First-principles data

We ran HSE06 on TaW₆Co in P4/mmm and found that its density of states within about 0.2 eV of the Fermi level is 0.341 states/eV per atom, its spin polarisation near the Fermi level is 13.81 % and its largest spin moment on one atom is 2.046 μB.
When MnPd₇ in Cmmm is calculated with WC, the density of states within about 0.2 eV of the Fermi level is 1.551 states/eV per atom, the spin polarisation near the Fermi level is 11.54 % and the largest spin moment on one atom is 3.692 μB.
We ran r2SCAN on beta-Cr₂N in P3̄1m (+3% uniaxial strain along [1-100], other dimensions held) and found that its density of states within about 0.2 eV of the Fermi level is 1.019 states/eV per atom and its uniaxial stress, positive in tension is 13.85 GPa.
When WGe₂ in I4/mmm is calculated with optB88-vdW, the density of states within about 0.2 eV of the Fermi level is 0.329 states/eV per atom and the mean Fermi velocity is 4.515 10⁵ m/s.
We ran HSE03 on Hf₃Ge₂ in P4/mbm (at 7.5 GPa) and found that its density of states within about 0.2 eV of the Fermi level is 0.535 states/eV per atom.
When Fe₂Co₃Ga in C2/m is calculated with PBEsol+SOC, the density of states within about 0.2 eV of the Fermi level is 0.775 states/eV per atom, the largest spin moment on one atom is 2.497 μB and the largest orbital moment on one atom, in size is 0.071 μB.
When CoPt2Zn in P4mm is calculated with LDA, the density of states within about 0.2 eV of the Fermi level is 0.800 states/eV per atom, the mean Fermi velocity is 3.622 10⁵ m/s, the spin polarisation near the Fermi level is -50.84 %, the largest spin moment on one atom is 1.492 μB, the magnetocrystalline anisotropy (positive for an easy axis) is 0.447 meV/atom and the magnetocrystalline anisotropy per volume (positive for an easy axis) is 5.485 MJ/m³.
We ran TM on CaMn₂P₂ in I4/mmm (-1% biaxial strain in the (001) plane) and found that its density of states within about 0.2 eV of the Fermi level is 0.592 states/eV per atom, its spin polarisation near the Fermi level is -41.33 % and its largest spin moment on one atom is 1.361 μB. When CaMn2P2 (P-3m1) is measured, the ordered moment is 4.2 μB (for Mn, give or take 0.5, at a low temperature, by neutron diffraction, on a single crystal).